Computed values

formula, symmetry, case, method, remark, result, measured
BaCo₂Ge₂, "I4/mmm, tetragonal", at the lattice parameters of CaCo₂Ge₂, GGA-PBEsol, -, N(E) within ~0.2 eV of EF 0.584 states/eV per atom, -
NbBrCl, P3m1, -, DFT-LDA, -, N(E) within ~0.2 eV of EF 0.456 states/eV per atom; average vF 5.158 10⁵ m/s; GH 16.36 GPa; polycrystalline Young's modulus (Hill) 44.20 GPa; elastic stiffness constant C11 141.9 GPa; elastic stiffness constant C12 64.54 GPa, -
EuGe2-type BaSi₂, -, uniaxial strain ∥ [112̄0]: -2.4%, HSE, -, N(E) within ~0.2 eV of EF 0.224 states/eV per atom; average vF 6.211 10⁵ m/s, -
ε-TaN, "P6̄2m, hexagonal", at a pressure of 6 GPa, r2SCAN+SOC, -, N(E) within ~0.2 eV of EF 0.085 states/eV per atom, -
Y2PtTe, R3m, -, r2SCAN+SOC, -, N(E) within ~0.2 eV of EF 0.304 states/eV per atom; average vF 3.265 10⁵ m/s, -
CaTi₂Ir₂, "I4/mmm, tetragonal", -, GGA-PBEsol, -, N(E) within ~0.2 eV of EF 0.817 states/eV per atom, -
Zn₂Al, "P3̄m1, trigonal", -, WC, "doubtful: the k-mesh, or the interpolation on it, may be too coarse", N(E) within ~0.2 eV of EF 0.229 states/eV per atom, -
Mg₂ScGe, "P4/mmm, tetragonal", -, rVV10, -, N(E) within ~0.2 eV of EF 0.381 states/eV per atom; average vF 6.286 10⁵ m/s, -
Mg₅Y, "Cmmm, orthorhombic", "[001], [100] shear strain component = +1.2%", HSE, -, N(E) within ~0.2 eV of EF 0.457 states/eV per atom; strain energy 0.387 meV atom⁻¹; shear stress σs 0.415 GPa, -
Y₂AuZnSi₂, "P6̄m2, hexagonal", -, AM05+U+SOC, -, N(E) within ~0.2 eV of EF 0.621 states/eV per atom, -
MgYScIn, "F4̄3m, cubic", -, AM05, -, N(E) within ~0.2 eV of EF 0.779 states/eV per atom; average vF 2.594 10⁵ m/s, -
face-centered cubic Ir, -, uniaxial strain ∥ [110]: -0.8%, GGA-PBEsol, -, N(E) within ~0.2 eV of EF 0.891 states/eV per atom; average vF 8.044 10⁵ m/s; free-carrier plasma energy averaged over all directions 10.80 eV; direction-averaged ρλ 3.667 10⁻¹⁶ Ω m²; strain energy 1.806 meV atom⁻¹; stress along the uniaxial loading direction (positive for tension) -5.253 GPa, "Ir (Fm-3m): product of resistivity and mean free path = 3.8 10⁻¹⁶ Ω m² (film, 295 K, by Fuchs' model, Fuchs-Sondheimer fit of resistivity against thickness)"
Pd₂AuSbSn, "P3m1, trigonal", -, GGA-PBEsol, -, N(E) within ~0.2 eV of EF 0.394 states/eV per atom; elastic stiffness constant C11 156.3 GPa; elastic stiffness constant C12 122.5 GPa; elastic stiffness constant C13 96.48 GPa; elastic stiffness constant C33 188.1 GPa; elastic stiffness constant C44 2.60 GPa, -
Fe2CoMn3, P2/m, -, GGA-PBEsol, not the ground state; doubtful, N(E) within ~0.2 eV of EF 1.464 states/eV per atom, -
TiVGe₄, "F222, orthorhombic", -, r²SCAN, -, N(E) within ~0.2 eV of EF 0.424 states/eV per atom; free-carrier plasma energy averaged over all directions 3.792 eV; direction-averaged ρλ 17.59 10⁻¹⁶ Ω m², -
BaRh3B2, P6/mmm, -, HSE, -, N(E) within ~0.2 eV of EF 0.232 states/eV per atom, -
ReB2-type RuB₂, -, uniaxial strain ∥ [0001]: +1%, r2SCAN+SOC, -, N(E) within ~0.2 eV of EF 0.342 states/eV per atom; strain energy 2.065 meV atom⁻¹; stress along the uniaxial loading direction (positive for tension) 7.613 GPa, -
D1a WNi₄, -, +2.4% axial strain along [110] at fixed cross-section, MS-PBEl, -, N(E) within ~0.2 eV of EF 0.934 states/eV per atom, -
T′-La₂CuO₄, -, +3% equibiaxial strain in (110), GGA-PBEsol, -, "N(E) within ~0.2 eV of EF 0.121 states/eV per atom; strain energy 21.23 meV atom⁻¹; average in-plane normal stress (+ tensile, − compressive) 7.776 GPa", -
ordered TiGe₀.₅Si₁.₅, "Cm, monoclinic", -, HSE, -, N(E) within ~0.2 eV of EF 0.343 states/eV per atom, -
SrLaAu₂P₂, "P3̄m1, trigonal", -, WC, -, N(E) within ~0.2 eV of EF 0.370 states/eV per atom, -
MgTiNi₂, "Fm3̄m, cubic", -, GGA-PBEsol, -, N(E) within ~0.2 eV of EF 0.808 states/eV per atom; average vF 3.825 10⁵ m/s; GH 53.65 GPa; polycrystalline Young's modulus (Hill) 142.8 GPa; elastic stiffness constant C11 187.5 GPa; elastic stiffness constant C12 117.1 GPa, -
Pd₅In, "P6̄2m, hexagonal", -, GGA-PBEsol, -, N(E) within ~0.2 eV of EF 0.814 states/eV per atom; GH 54.19 GPa; polycrystalline Young's modulus (Hill) 147.9 GPa; elastic stiffness constant C11 266.4 GPa; elastic stiffness constant C12 155.1 GPa; elastic stiffness constant C13 129.9 GPa, -
Ru₂Si, "P6̄2m, hexagonal", at the lattice parameters of Pd₂Si, GGA-PBEsol, -, N(E) within ~0.2 eV of EF 1.254 states/eV per atom; spin polarization around the Fermi energy -13.35 %; largest local spin magnetic moment μ_spin 0.255 μ_B, -